Calculated properties

At the DFT (PBE) level, ZrWN2 (P4/mmm) (at p = 1.5 GPa) shows a near-Fermi-level density of states (DOS, window half-width ≈ 0.2 eV) of 0.529 states/eV per atom and a mean magnitude of the group velocity on the Fermi surface of 5.983 10⁵ m/s.
According to DFT (PBEsol), InScAlN3 (P3m1) has an average volume per atom of 13.3 Å3/atom.
At the RPBE level, SrCdO2 (R-3m) shows a CBM effective mass of 0.28 m₀.
According to DFT (PBEsol), MnFePtNi9 (P4mm) (biaxial ε∥ = -1.6%, (110) plane) has a magnetic moment per atom of 0.98 μB per atom.
At the DFT (PBE) level, MgLi2SiS4 (Pmn21) (remark: doubtful) shows a CBM effective mass of 0.36 m₀.
According to hybrid DFT (HSE06), magnesium monoxide (MgO) has a computed minimum direct energy gap of 6.155 eV. Experiment gives MgO (Fm-3m) a band gap of 7.8 eV.
According to vdW-DF, Li2RhAl (F-43m) (+2.4% strain applied along the [110] axis) has an average volume per atom of 14.3 Å3/atom. In experiments on unstrained Li2RhAl (F-43m), the volume is 13.57 Å³/atom (diffraction).
According to DFT (PBE), MgZn5O6 (Cm) (-2.4% uniaxial strain along [100]) has a maximum distance from Mg to its first-shell neighbors of 1.993 Å and a mean lateral strain ε_lat of 0.824 %.